formula  symmetry  system  method  remark  result  experiment
ZnCN2  I-42d  Ga substituting for Zn, 1 in 12  r2SCAN+D4  -  calculated widest band gap in the vicinity of the Fermi level 2.151 eV; calculated electronic gap between occupied and empty levels 0.945 eV  undoped ZnCN2 (I-42d): band gap = 4.32 eV (indirect gap)
CoIrGe2(1 1 0)  P4/mmm  8.2 Å film  PBEsol+DMFT  -  maximum long-time d-shell magnetic moment in the paramagnetic phase 0.341 Bohr magnetons; largest instantaneous d-electron local moment 1.429 Bohr magnetons; QP mass enhancement 1.307  -
ordered RbSbS0.5Se1.5  P1  Cl at the Se position (Cl_Se) (site 2 of 3), 1 in 12  PBEsol  -  calculated electronic gap between occupied and empty levels 0.392 eV  -
gallium sesquiselenide  C2/m  Ge at the Ga position (Ge_Ga) (4-fold site), 1 in 12  HSE06+D3(BJ)  doubtful: a missing or small moment may come from starting with too little spin, or none  calculated widest band gap in the vicinity of the Fermi level 1.079 eV; calculated electronic gap between occupied and empty levels 0.000 eV  undoped Ga2Se3 (phase not stated): band gap = 1.9 eV
Zr3Te  P4/mmm  -  SCAN+rVV10  doubtful: it includes the strain energy of another functional's geometry  heat of formation -0.5 eV/atom  -
BiAuCaSe3  P2_1/m  -  HSEsol  -  calculated band gap 0.6 eV  -
Ni2Co5  C2/m  -  r2SCAN+rVV10  -  net spin moment 1.5 μ_B/atom  -
Ga2Ir2Ta2Zr(10-11)  R-3m  7.4 Å film  PBEsol  -  work function Φ 4.6 eV  -
BaLaAgS3  P21/m  (010) surface, 8.5 Å film  vdW-DF2  -  ionization potential 5.0 eV  -
Al5Mo  P6_322  Na at the Al position (Na_Al) (site 1 of 3), 1 in 40  r2SCAN+SOC  -  N(E) within ~0.4 eV of EF 0.220 states/eV per atom  -
CdGePAs(0 1 0)  Cc  8.2 Å film  PBEsol  -  ionization potential 5.1 eV  -
AuTa2(1 0 0)  Fmmm  9.1 Å film  HSEsol  -  N(E) within ~0.2 eV of EF 0.654 states/eV per atom  -
ordered Sn0.25Ge0.75(1 1 0)  Imm2  11.9 Å film, hydrogen-capped  LDA  -  EA 3.5 eV  -
ordered BeSn0.5Ge0.5P2(1 0 0)  I-4  5.3 Å film  r2SCAN  doubtful: the cells may differ in a second way, such as a distortion that only some of them made, so their differences needn't come from the stated change  surface formation energy 1.0 J/m²  -
CuPt7Ca2P3  I-4m2  neutral Pt-site vacancy (V_Pt) (site 2 of 4), 26-atom cell, from the pure elements  r2SCAN+SOC  doubtful: it includes the strain energy of another functional's geometry  ΔEf 1.7 eV  -
SnMnCa2Se4  P2/m  -  r2SCAN+rVV10  -  highest spin magnetic moment among all atomic sites 4.648 Bohr magnetons  -
Ir3VTi4(1 0 0)  I4/mmm  8.7 Å film  PBEsol  -  surface formation energy 2.5 J/m²  -
ZrMgSb2(10-10)  P-3m1  7.1 Å film  MS-B86bl  doubtful: it includes the strain energy of another functional's geometry  surface formation energy 0.8 J/m²  -
ZrPtSe2Te2  Cm  sheet, 1 layer  r2SCAN  doubtful  ionization potential 5.1 eV  -
BeCd2SeTe2  I-4m2  -  rev-vdW-DF2  doubtful: it includes the strain energy of another functional's geometry  heat of formation -0.4 eV/atom  -
Ba5Mg4Ga  P4/mmm  (110) surface, 8.8 Å film  HSE06  -  calculated band gap 0.0 eV  -
MoSnPtS6  P312  isolated sheet, 1 layer  r2SCAN+rVV10  -  heat of formation -0.5 eV/atom  -
VTaSi2As2  P4mm  neutral As-on-Si antisite (As_Si), 24-atom cell  PBEsol  -  N(E) within ~0.4 eV of EF 0.316 states/eV per atom  -
Ni5Pt5Fe2  C2/m  neutral Ni-site vacancy (V_Ni) (next to 4 Ni and 8 Pt), 36-atom cell  PBEsol  -  N(E) within ~0.4 eV of EF 1.216 states/eV per atom; spin polarisation in the vicinity of the Fermi level -29.54 %; net spin magnetisation per cell 31.08 Bohr magnetons; highest spin magnetic moment among all atomic sites 2.984 Bohr magnetons  -
ditantalum silicide  I4/mcm  Pb at the Ta position (Pb_Ta), 1 in 16  optB86b-vdW  -  N(E) within ~0.4 eV of EF 0.589 states/eV per atom  -
Ba3In2As4  C2/m  Sn substituting for In, 1 in 6  PBEsol  -  N(E) within ~0.4 eV of EF 0.135 states/eV per atom  -
Ga6NP3As2  Pm  neutral P-on-As antisite (P_As) (site 2 of 2), 24-atom cell  LDA  -  calculated electronic gap between occupied and empty levels 0.000 eV  -
Zn5CdS5Se  Cm  neutral S-site vacancy (V_S) (site 5 of 5), 36-atom cell, from the pure elements  r2SCAN  -  ΔEf 3.7 eV  -
WUB4  Cmmm  neutral U-site vacancy (V_U), 24-atom cell, from the pure elements  SevenNet-0 (machine-learned potential)  -  ΔEf 3.3 eV  -
Al3Ni2La  P6/mmm  -  TM  -  N(E) within ~0.4 eV of EF 0.654 states/eV per atom  -
HgLi2SiSe4  I-42m  -  SevenNet-0 (machine-learned potential)  -  lowest optical phonon frequency at Γ (imaginary shown as negative) 41.26 cm-1  -
Mo3Nb  Immm  -  optB88-vdW  -  calculated band gap 0.0 eV  -